Computed values

hexagonal ordered TiSi0.5Ge0.5(010) [P-6m2], 5.2 Å film / revPBE / calculated band-gap energy: 0.0 eV
monoclinic MgGeO3 [C2/m] / WC / calculated band-gap energy: 2.8 eV [measured: MgGeO3 (Pbca): optical gap 5.68 eV (polycrystal, 295 K, diffuse reflectance)]
zinc-blende SiGe [F-43m] / HSE / calculated band-gap energy: 1.2 eV [measured: Si0.5Ge0.5 (alloy, amorphous): optical gap 1.43 eV (film, hydrogenated a-Si,Ge:H, about 50 at.% Ge, magnetron sputtered, Tauc plot)]
rhombohedral ordered Mg0.5Zn0.5Se(11-20) [R3m], 8.2 Å film / GGA-PBEsol / calculated band-gap energy: 2.3 eV
tetragonal ordered InTe0.5Se0.5(110) [P4/mmm], 12.2 Å film / AM05 / calculated band-gap energy: 0.0 eV
zinc blende ZnO / AM05 / calculated band-gap energy: 0.6 eV [measured: band gap 3.27 eV (zinc blende)]
orthorhombic PtPdGe2(010) [Pmn21], 11.4 Å film / GGA-PBE / calculated band-gap energy: 0.0 eV
Si-I(110), 9.6 Å film, hydrogen-capped / GGA-PBEsol / calculated band-gap energy: 0.9 eV [measured: bulk Si (diamond, Fd-3m): band gap 1.14 eV]
wurtzite CdS(11-20), 6.3 Å film / HSE06@PBE / calculated band-gap energy: 2.9 eV [measured: bulk CdS (greenockite, P63mc): band gap 2.4 eV]
W5Mo [Cmmm], (010) surface, 6.8 Å film / LDA / calculated band-gap energy: 0.0 eV
SnGeS2, sheet / HSE / calculated band-gap energy: 2.3 eV
tetragonal BeTa2 [I4/mcm] / vdW-DF-C09 / calculated band-gap energy: 0.0 eV
rhombohedral TiBi2AlO6 [R-3] / GGA-PBE / calculated band-gap energy: 0.0 eV
monoclinic TiGe2O6(001) [C2], 17.3 Å film / HSE / calculated band-gap energy: 5.5 eV
diamond-cubic Ge(111), 19.7 Å film, hydrogen-capped / GGA-PBEsol / calculated band-gap energy: 0.2 eV
tetragonal Li3PSe4 [I-42m] / r²SCAN+rVV10 / calculated band-gap energy: 2.2 eV